crystal; symmetry; system; theory; remark; calculated band-gap energy [eV]; lab value
hexagonal CaZnOS; P63mc, no. 186; -; optB88-vdW; -; 2.74; band gap 3.7 eV (experimental value quoted from Sambrook et al. 2007)
orthorhombic CaTaO2N; Pmc21, no. 26; at the r²SCAN equilibrium geometry; GLLB-SC; -; 3.14; CaTaO2N (perovskite, Pnma): band gap 2.4 eV
perovskite YTiO3; -; -; BLYP; -; 0.00; band gap 1.0 eV (Mott gap, approximate)
layered LiVO2; -; -; B3LYP; -; 2.60; -
monoclinic Ca5(BO3)3F; Cm, no. 8; at the r²SCAN equilibrium geometry; PBEsol-1/2; -; 7.29; -
tetragonal cesium silver telluride (CsAg5Te3); P42/mnm, no. 136; cell and ions relaxed in r2SCAN+rVV10; HISS; -; 0.70; -
monoclinic KClO3; -; -; BEEF-vdW; -; 5.55; band gap 8.0 eV (reflection and photoemission yield spectra)
defect stannite HgIn2Te4; -; cell and ions relaxed in r2SCAN+rVV10; G₀W₀@HSE06; -; 1.46; band gap 0.9 eV (defect stannite, single crystal, 300 K, direct, E perpendicular to c, electroreflectance)
Ag2MoI4O14; C2/c; on the r2SCAN structure; r2SCAN0; -; 4.14; -
rhombohedral In(OH)3; R-3, no. 148; -; HSEsol; -; 4.66; In(OH)3 (Im-3): band gap 5.17 eV
cubic dysprosium arsenide (DyAs); Fm-3m, no. 225; -; r2SCAN+D4; 4f levels left out; 0.00; -
perovskite KCuF3; I4/mcm; -; AM05; -; 0.07; -
orthorhombic YAlO3; -; -; rev-vdW-DF2; -; 5.65; -
monoclinic bismuth cadmium sulfide (Bi2CdS4); C2/m, no. 12; -; PBE+D3; -; 1.28; -
triclinic potassium gold tin sulfide (K2Au2SnS4); P-1, no. 2; cell and ions relaxed in r2SCAN+rVV10; LC-ωPBE; -; 7.55; band gap 2.78 eV
orthorhombic bixbyite Mn2O3; -; -; vdW-DF-cx; -; 0.00; Mn2O3 (ζ, perovskite, P-1): band gap 0.45 eV (direct)
hauerite (MnS2); Pa-3; -; r2SCANh; -; 2.10; band gap 2.0 eV (approximate value quoted from Zhou et al.)
orthorhombic SrBi2Nb2O9; -; -; HSE06, corrected for spin-orbit coupling; -; 3.79; band gap 3.43 eV (orthorhombic)
monoclinic Bi3FeMo2O12; -; -; HSEsol; -; 3.54; -
orthorhombic Pb2(VO)3(SeO3)5; Pnma, no. 62; -; LAK; -; 2.03; Pb2(VO)3(SeO3)5 (orthorhombic): band gap 3.14 eV
β-HfB2O5; -; -; PBE0; -; 7.06; -
CdSb-type ZnAs; -; at the r²SCAN equilibrium geometry; CAM-B3LYP; -; 3.22; band gap 0.9 eV (diffuse reflectance)
monoclinic Pb4(BO3)2(SO4); P21/c, no. 14; at the r²SCAN equilibrium geometry; B3LYP; -; 4.66; band gap 4.03 eV (monoclinic)
rock salt YbAs; -; -; HSE06+D3; -; 0.00; band gap 0 eV (a metal, no gap)
orthorhombic YFeO3; -; -; r2SCAN0; -; 5.14; band gap 2.58 eV (indirect, n-type)
SrMgF4; P21; -; HSE06; -; 9.04; -
delta-Y2S3; P21/m; on the r2SCAN structure; DD-r2SCANH with spin-orbit coupling; -; 2.84; band gap 2.58 eV (monoclinic)
tetragonal Zn3P2S8; P-4n2, no. 118; -; PBE0; -; 4.29; band gap 3.12 eV (optical)
monoclinic gallium tin selenide (Ga4SnSe7); Pc, no. 7; -; PBE0; -; 3.17; band gap 2.55 eV (monoclinic, single crystal)
CsCl-type CsI; Pm-3m, no. 221; cell and ions relaxed in r2SCAN+rVV10; HSE06 with spin-orbit coupling; -; 4.69; band gap 6.2 eV
olivine-type Cd2GeO4; Pnma; -; HSE06+D3; -; 2.90; band gap 3.15 eV (powder, photoelectrolysis spectra)
wolframite-type MnWO4; -; -; SCAN; -; 1.88; -